## TiSSe, ultrathin sheet
GGA-PBEsol results
mean distance to the nearest neighbour: 2.459 Å
height between the outermost atoms: 3.110 Å
lattice constant a: 3.360 Å
mean distance from the Ti site to its 6 nearest neighbours: 2.488 Å

## Sc2In2YN5 (Imm2)
GGA-PBEsol results
mean electron mass: 0.27 electron masses

## ordered AlAs₀.₅Sb₀.₅ (P3m1)
GW (G0W0 from PBE) results
calculated smallest direct gap: 1.131 eV

## Ga₂BiSb₃Te₉, ultrathin sheet
GGA-PBEsol results
remark: doubtful
electron affinity: 4.76 eV

## Co₂ZrSi₆ (P3̄m1), +1% biaxial strain in the (11-20) plane
PET-OMAD-S (machine-learned potential) results
energy relative to the unstrained cell: 2.296 meV/atom
mean in-plane stress, positive in tension: 2.521 GPa

## HfTa₂NbN₄ (P3m1), P3m1 order with 10% unlike pairs
GGA-PBE results
energy of formation: -1.33 eV per atom

## MgZnSn₂O₆ (R3)
r2SCAN+rVV10 results
elastic Debye temperature: 502.6 K

## Zn₂SnSiO₆ (R3), +2.4% biaxial strain in the (0001) plane
rigid-ion Morse (force field) results
volume: 10.5 Å³ per atom

## fcc Cu
MACE-MPA-0 (machine-learned potential) results
elastic Debye temperature: 333.5 K
observed: Debye temperature = 315 K (fcc, 298 K)

## wurtzite AlP (P6₃mc), +2% biaxial strain in the (0001) plane
MACE-MPA-0 (machine-learned potential) results
energy relative to the unstrained cell: 9.662 meV/atom
mean in-plane stress, positive in tension: 3.626 GPa

## Li₂BiNbSe₆ (P4/m)
GGA-PBE results
density of states within about 0.2 eV of the Fermi level: 0.312 states/eV per atom

## PtPdSi₂ (P2₁/m)
PET-OMat-S (machine-learned potential) results
shear modulus (Hill average): 64.69 GPa
Young's modulus (Hill average): 170.6 GPa

## Ge-IV
DFT-LDA results
volume: 20.4 Å³ per atom
observed: Ge (Fd-3m): volume = 22.63 Å³/atom (diffraction)

## Pt₃CoGe₂Si₂ (Pm)
GGA-PBEsol results
energy of formation: -0.59 eV per atom

## In₂GaTe₂Se (Immm)
r2SCAN meta-GGA results
energy of formation: -0.37 eV per atom

## NiCuAl₂ (P4/mmm), -0.5% biaxial strain in the (100) plane
MACE-MPA-0 (machine-learned potential) results
volume: 12.5 Å³ per atom

## CdZn2Te3 (C2221)
revPBE+D3 results
bulk modulus: 47 GPa

## In3GaSe4, sheet, +2% biaxial strain in its plane
HSE06@PBE results
ionization potential: 6.27 eV

## MgSnN₂ (P3m1)
GGA-PBEsol results
volume: 14.0 Å³ per atom

## SnBi₂Se₄, ultrathin sheet
rev-vdW-DF2 results
mean distance to the nearest neighbour: 2.880 Å
height between the outermost atoms: 10.87 Å
lattice constant a: 4.148 Å
mean distance from the Bi site to its 6 nearest neighbours: 2.980 Å

## LuYO₃ (P3m1)
MACE-MPA-0 (machine-learned potential) results
lowest optical phonon at the zone centre (negative if imaginary): 111.1 cm⁻¹

## BaSrHfPbO6 (Pmm2)
GGA-PBE results
mean electron mass: 0.29 electron masses

## CdHgSe2 (R3m), -3% biaxial strain in the (0001) plane, other dimensions held
r2SCAN meta-GGA results
mean distance to the nearest neighbour: 2.612 Å
shortest distance from Se to its first shell of neighbours: 2.606 Å
longest distance from Se to its first shell of neighbours: 2.628 Å

## atokite (SnPd₃)
MACE-MPA-0 (machine-learned potential) results
longitudinal speed of sound in a polycrystal: 4.527 km/s
transverse speed of sound in a polycrystal: 2.278 km/s
elastic Debye temperature: 297.6 K

## NbMnB (Fmmm)
GGA-PBEsol results
energy of formation: -0.26 eV per atom

## CuAu-ordered In₀.₅Ga₀.₅Sb, +1% biaxial strain in the (001) plane
GGA-PBE results
energy relative to the unstrained cell: 1.240 meV/atom
mean in-plane stress, positive in tension: 0.572 GPa

## CuZnAsF (P3m1), at 6 GPa
DFT-LDA results
calculated band gap: 0.00 eV

## PdCuNiSn (F-43m), at 7.5 GPa
GGA-PBE results
density of states within about 0.2 eV of the Fermi level: 0.490 states/eV per atom
mean Fermi velocity: 7.159 10⁵ m/s

## TiAl₃ (Pmm2)
PET-OMat-S (machine-learned potential) results
volume: 16.3 Å³ per atom

## LaRuSi (P4/nmm), -4.5% biaxial strain in the (001) plane
SevenNet-0 (machine-learned potential) results
volume: 21.4 Å³ per atom
observed: unstrained LaRuSi (P4/nmm): volume = 20.92 Å³/atom (diffraction)

## TaWN2 (Pmm2)
GGA-PBE results
remark: without LO-TO splitting
top optical phonon: 585 cm⁻¹

## CuO (Cmce), +1.2% biaxial strain in the (001) plane
rev-vdW-DF2 results
density of states within about 0.2 eV of the Fermi level: 0.757 states/eV per atom
energy relative to the unstrained cell: 1.717 meV/atom
mean in-plane stress, positive in tension: 2.110 GPa